Computed values

PBE run on La3N2Br3 (space group Cmcm, #63) finished: formation energy = -1.8 eV per atom
r2SCAN+U run on NiTe6O13 (space group R-3, #148) finished: largest atomic moment = 1.72 μB, magnetisation = 0.00 T, lead of parallel spins over the best other order = -3 meV per magnetic atom
PBE run on SnS2O7 (space group Cc, #9) finished: volume = 19 Å³ per atom
r2SCAN run on CaMoO3 (space group Imma, #74) finished: magnetic moment = 0.0 μB per atom
r2SCAN run on TaV3B6C2 (space group P6/mmm) finished: density = 7.18 g/cm³, energy above competing phases = 260 meV/atom, cohesive energy = 6.63 eV/atom, states at Fermi level = 0.35 per eV per atom
r2SCAN+rVV10 run on CsRbO (space group R-3m, #166) finished: formation energy = -1.1 eV per atom
r2SCAN+rVV10 run on KAgO2 (space group P21/c, #14) finished: shear modulus = 30 GPa, Young's modulus = 80 GPa
PBE run on Na4Al3I13 (space group R3m, #160) finished: volume = 78 Å³ per atom
r2SCAN+U fit to orders, Monte Carlo run on MnO (space group P321), transition: Néel finished: Néel temperature by the fit to orders = 600 K; vs measured: MnO (Fm-3m): Néel temperature = 122 K (bulk)
r2SCAN run on alpha-MgH2 (space group P42/mnm, #136) finished: density = 1.45 g/cm³, energy above competing phases = -265 meV/atom, cohesive energy = 2.39 eV/atom; vs measured: density = 1.45 g/cm³, cohesive energy = 658.3 kJ/mol (298.15 K, atomisation enthalpy at 298 K)
HSE06 run on Ag2BaSiO4 (space group I-42m, #121) finished: volume = 15 Å³ per atom
r2SCAN+U run on Na2VSiO5 (space group P4/nmm) finished: formation energy = -2.6 eV per atom
r2SCAN+rVV10 run on HgBr2 (space group Cmc21, #36) finished: calculated band gap = 2.6 eV; vs measured: band gap = 3.3 eV
PBE run on Be2BO2N (space group P3m1) finished: formation energy = -2.1 eV per atom
r2SCAN+U run on AlCrSbO6 (space group C2/m, #12) (remark: the magnetic order is undecided) finished: largest atomic moment = 2.00 μB, magnetisation = 0.26 T, size of the spin polarisation at Fermi level = 100 %, lead of parallel spins over the best other order = 0.0 meV per magnetic atom
G0W0 with the Wannier-Mott model (from r2SCAN) run on β-Ag2HgI4 (remark: with the binding by the Wannier-Mott model) finished: calculated optical gap by G0W0 and the Bethe-Salpeter equation = 2.49 eV; vs measured: Ag2HgI4 (I-4): band gap = 2.45 eV (nanostructure, diffuse reflectance)